K2PtCl6-type Rb2TiCl6 by HSE06 hybrid DFT -> theoretical band gap 3.50 eV
InGaS3 (Cmc21), +0.75% biaxial strain in the (010) plane by HSE06+D3 -> theoretical band gap 2.76 eV [expt.: unstrained InGaS3 (P61): band gap = 2.73 eV (imaging spectroscopic ellipsometry)]
Ba2InO3F (#129), (001)-plane biaxial strain: +1% by DD-PBE0 -> theoretical band gap 4.63 eV [expt.: unstrained Ba2InO3F (P4/nmm): band gap = 4.28 eV (powder, diffuse reflectance)]
matlockite-type BaFBr by HSE06 hybrid DFT -> theoretical band gap 6.10 eV [expt.: band gap = 8.3 eV (excitation spectrum threshold)]
In7Sn3 (#12) by HSE06 hybrid DFT -> theoretical band gap 0.00 eV
Al2RuCu (#225) by HSE06 hybrid DFT -> theoretical band gap 0.00 eV
ScPt2Cu (#139) by AM05 -> theoretical band gap 0.00 eV
InNbO4 (#216) by optB88-vdW -> theoretical band gap 4.32 eV
Pb3Se4 (#12) by HSE12s+SOC -> theoretical band gap 0.00 eV
Sn2BiNbO6 (#146) by HSE06 hybrid DFT -> theoretical band gap 2.61 eV
Pd2AuIn4 (#12) by HSE06 hybrid DFT -> theoretical band gap 0.00 eV
Na2BaSnO4 (#121) by RS-DDH -> theoretical band gap 5.36 eV
ordered In0.5GaAl0.5NAs (#6) by HISS -> theoretical band gap 0.00 eV
L10 PdCu (P4/mmm) by HSE06 hybrid DFT -> theoretical band gap 0.00 eV [expt.: PdCu (Pm-3m): band gap = 0 eV (metallic, no gap)]
Cu4HfTe4 (#121) by B3PW91 -> theoretical band gap 2.61 eV
ordered Zn0.5Hg0.5PbO3 (#146) by HSE06 hybrid DFT -> theoretical band gap 0.40 eV
B20 MnSi (#198), (001)-plane biaxial strain: +2.25% by AM05+SOC -> theoretical band gap 0.00 eV [expt.: unstrained MnSi (P213): band gap = 0 eV (a metal, no gap)]
CoIr3Pt8 (#12) by HISS -> theoretical band gap 0.00 eV
Hf2ZnC (P63/mmc) by BEEF-vdW -> theoretical band gap 0.00 eV
NiAl2 (I4/mcm) by HISS -> theoretical band gap 0.00 eV
MgGa2Te4 (#82) by HSE06 hybrid DFT -> theoretical band gap 2.27 eV
BaSb2Al2O7 (#155), under uniaxial strain of +2.4% in the [11-20] direction by AM05 -> theoretical band gap 3.43 eV
TaIrGe (#216) by B3PW91 -> theoretical band gap 2.05 eV [expt.: band gap = 1.64 eV (cubic half-Heusler (LiAlSi-type), ceramic, 300 K, UV-vis diffuse reflectance)]
Pb5SnS5Se (#156), (0001)-plane biaxial strain: +2.4% by HSE06 hybrid DFT -> theoretical band gap 0.46 eV